When the (001) facet of orthorhombic CaC2 (calcium carbide) [#63] (9.5 Å film) is calculated with PBE, the calculated smallest direct gap is 0.786 eV.
When the (110) facet of titanium dioxide(B) (10.6 Å film) is calculated with HSE06, the calculated smallest direct gap is 4.487 eV. Experimentally, bulk TiO2 (anatase, I41/amd) has a smallest direct gap of 3.98 eV (experiment quoted from earlier work).
We ran PBE+D3(BJ) on orthorhombic SnO (tin monoxide) [#31] and found that its calculated smallest direct gap is 1.850 eV. When SnO (P4/nmm) is measured, the smallest direct gap is 2.27 eV.
We ran LDA on beta-silicon nitride and found that its calculated smallest direct gap is 4.381 eV. Experiment gives Si3N4 (cubic spinel, Fd-3m) a band gap of 4.8 eV (powder, soft X-ray absorption and emission spectroscopy).
We ran PBEsol on the (110) facet of MgO (magnesium oxide) (6.0 Å film) and found that its calculated smallest direct gap is 2.015 eV. In experiments on bulk MgO (Fm-3m), the band gap is 7.7 eV (approximate).
When half-Heusler TaFeSb [F-43m] is calculated with WC, the calculated smallest direct gap is 1.419 eV.
When the (001) surface of LiAlO2 [P41212] (6.3 Å film) is calculated with PBEsol, the calculated smallest direct gap is 3.835 eV.
We ran HSE06@PBE on the (100) surface of In2SeS [Pmn21] (4.1 Å film) and found that its calculated smallest direct gap is 1.841 eV.
When a thin (110)-oriented layer of ZnGeAs2 (zinc germanium arsenide) (about 8 Å thick, with P for the outermost As) is calculated with HSE06, the calculated smallest direct gap is 1.531 eV.
When a rhombohedral AgGaNBr(11-20) slab [#160] (5.0 Å film) is calculated with HSE06, the calculated smallest direct gap is 1.805 eV.
We ran HSE06@PBE on SrFCl [P63/mmc] and found that its calculated smallest direct gap is 7.114 eV.
When a free-standing 2D crystal of rhombohedral B4N3P [#166] (3 layers) is calculated with r2SCAN, the calculated smallest direct gap is 3.436 eV.
We ran HSE06@PBE on rhombohedral AgP2BiSe6 [#148] and found that its calculated smallest direct gap is 2.008 eV. Experimentally, AgP2BiSe6 (R-3) has a smallest direct gap of 1.67 eV (at 20 K, by thermoreflectance, on a thin flake).
When A-lanthanum oxide is calculated with HSE06@PBE, the calculated smallest direct gap is 5.815 eV. In the lab, La2O3 (C-form, Ia-3) shows an optical gap of 5.6 eV (film, onset of strong absorption, UV absorption edge).
When the (100) surface of In4GaAs2Bi3 [I-4m2] (9.2 Å film) is calculated with r2SCAN, the calculated smallest direct gap is 0.203 eV.
When a sheet of WMoO6 [Amm2] (2 layers) is calculated with HSE06, the calculated smallest direct gap is 1.098 eV.
We ran revPBE on the (100) surface of Hg5Se2Te3 [C2] (15.4 Å film) and found that its calculated smallest direct gap is 0.518 eV.
We ran HSE06 on a rhombohedral Hg2Mg3S4Se(11-20) slab [#160] (4.1 Å film) and found that its calculated smallest direct gap is 2.977 eV.
We ran PBE on matlockite-type BaFI [P4/nmm] and found that its calculated smallest direct gap is 4.296 eV.
We ran PBEsol on a trigonal SnGe2(10-11) slab [#164] (6.9 Å film, hydrogen-capped) and found that its calculated smallest direct gap is 0.328 eV.
When tetragonal SnS2 (tin disulfide) [#122] is calculated with PBE, the calculated smallest direct gap is 1.718 eV. In experiments on SnS2 (CdI2 type, P-3m1), the smallest direct gap is 2.88 eV (single crystal, forbidden direct transitions, optical absorption).
We ran LAK on PbBr2 [Cmce] and found that its calculated smallest direct gap is 3.133 eV. In experiments on PbBr2 (Pnma), the band gap is 4.23 eV (from exciton spectrum).
When the (001) surface of SiS2 [Pa-3] (5.7 Å film) is calculated with HSE06 (remark: doubtful: the cells may differ in a second way, such as a distortion that only some of them made, so their differences needn't come from the stated change), the calculated smallest direct gap is 1.930 eV.
When the (11-20) surface of CuPt-ordered InAlP2 [R3m] (4.0 Å film) is calculated with PBE0@PBE, the calculated smallest direct gap is 3.597 eV. In the lab, Al0.5In0.5P (alloy, F-43m) shows a smallest direct gap of 2.61 eV (film, 6e+17 carriers per cm³, p-type cladding layer in laser structure, photoreflectance).
We ran RPBE on BaSiN2 [Cmce] and found that its calculated smallest direct gap is 3.136 eV. Experimentally, it has an optical gap of 4.1 eV (roughly, at an unstated temperature).
We ran PBE+D3 on defect stannite zinc indium selenide and found that its calculated smallest direct gap is 0.917 eV. In experiments on ZnIn2Se4 (I-42m), the band gap is 1.86 eV (film, 10 K, optical absorption).
We ran BLYP+D3 on 2H-silicon carbide [#186] and found that its calculated smallest direct gap is 4.231 eV. Experiment gives SiC (cubic, F-43m) a smallest direct gap of 6.0 eV (300 K).
When a free-standing 2D crystal of trigonal CdGeI6 [#149] (1 layer) is calculated with PBE+D3(BJ), the calculated smallest direct gap is 0.374 eV.
When a monoclinic SnSiGe(010) slab [#8] (4.2 Å film, hydrogen-capped) is calculated with PBE, the calculated smallest direct gap is 1.974 eV.
We ran HSE06@PBE on a free-standing 2D crystal of monoclinic AlB3N2P2 [#8] (1 layer) and found that its calculated smallest direct gap is 3.276 eV.
When rhombohedral Pb5S3SeTe [#160] is calculated with PBEsol, the calculated smallest direct gap is 0.299 eV.
We ran PBE+D3(BJ) on a sheet of Hf3TiSe8 [C2/m] (2 layers) (remark: doubtful: the cells may differ in a second way, such as a distortion that only some of them made, so their differences needn't come from the stated change) and found that its calculated smallest direct gap is 0.181 eV.